We ran PBEsol on orthorhombic Zn2LiGaSe4 (space group Amm2) (remark: doubtful: the gap is so narrow that the bands may be crossed or inverted) and found that its computed band-gap energy is 0.11 eV.
When tetragonal Cr3FeS4 (space group I-42m) is calculated with HISS, the computed band-gap energy is 0.00 eV.
We ran HISS+SOC on Pt2AuTe6 (space group P-31m) and found that its computed band-gap energy is 0.00 eV.
When tetragonal ordered CoAl0.75Ga0.25 (space group P4/mmm) (at 10 GPa) is calculated with MS-B86bl, the computed band-gap energy is 0.00 eV.
We ran HSE06 on Ba2HfZrF12 (space group C222) and found that its computed band-gap energy is 8.86 eV.
When Ba2CrNbO6 (space group Fm-3m) (+1.6% uniaxial strain along [111]) is calculated with PBEsol (remark: not the ground state), the computed band-gap energy is 0.57 eV.
We ran HSE06 on monoclinic Pd4Ni3Sn2 (space group C2/m) and found that its computed band-gap energy is 0.00 eV.
We ran LDA on trigonal PbB2F8 (space group P-3m1) and found that its computed band-gap energy is 5.42 eV.
We ran MN12-SX on monoclinic C8H4N2Se2 (space group P21/c) (at 0.5 GPa) and found that its computed band-gap energy is 3.67 eV.
When In4Sn3PbTe4 (space group Pm) (on the lattice of In4PbGe3Te4) is calculated with HISS, the computed band-gap energy is 0.33 eV.
We ran HSE06 on tetragonal ordered Cd0.25Zn0.75Se (space group I-42m) and found that its computed band-gap energy is 2.06 eV. In experiments on Cd0.25Zn0.75Se (alloy, F-43m), the band gap is 2.46 eV (film, 15 K, photoluminescence).
When trigonal Hf2VSSe5 (space group P3m1) is calculated with sX-LDA, the computed band-gap energy is 0.00 eV.
We ran HSE06+D3(BJ) on triclinic C6H4ClP3 (space group P-1) and found that its computed band-gap energy is 1.09 eV.
We ran LDA on tetragonal CrAl4 (space group I4/m) (spins ferromagnetic) and found that its computed band-gap energy is 0.00 eV.
We ran HSE06 on monoclinic Li2CrBr4 (space group C2/m) and found that its computed band-gap energy is 2.95 eV.
When triclinic ordered Al0.5Ga1.5Sn2O7 (space group P1) is calculated with HSE06, the computed band-gap energy is 3.35 eV.
We ran HSEsol on orthorhombic CuAgGa4As2Te4 (space group C222) and found that its computed band-gap energy is 0.64 eV.
When rhombohedral HfTi2Ta2N5 (space group R-3m) is calculated with LDA, the computed band-gap energy is 0.00 eV.
We ran HSE06 on monoclinic ordered PtSn0.5Ge0.5Se (space group P21) (-4.5% biaxial strain in the (001) plane, other dimensions held) and found that its computed band-gap energy is 1.02 eV.
When trigonal Hg2SnS2Te (space group P3m1) is calculated with HSE06, the computed band-gap energy is 0.00 eV.
When monoclinic ordered CuAlSe1.5Te0.5 (space group Pm) is calculated with HSE06+D3(BJ) (remark: doubtful), the computed band-gap energy is 0.63 eV.
When rhombohedral Y3C2 (space group R-3m) (at 0.5 GPa) is calculated with r2SCAN, the computed band-gap energy is 0.00 eV.
We ran DD-r2SCANH on hexagonal Na3Ba3Sb2Bi (space group P-62m) (+2.4% shear strain between [11-20] and [0001]) and found that its computed band-gap energy is 1.50 eV.
When tetragonal PdNiInSn (space group P4mm) (-3.6% uniaxial strain along [001], other dimensions held) is calculated with HSE12s, the computed band-gap energy is 0.00 eV.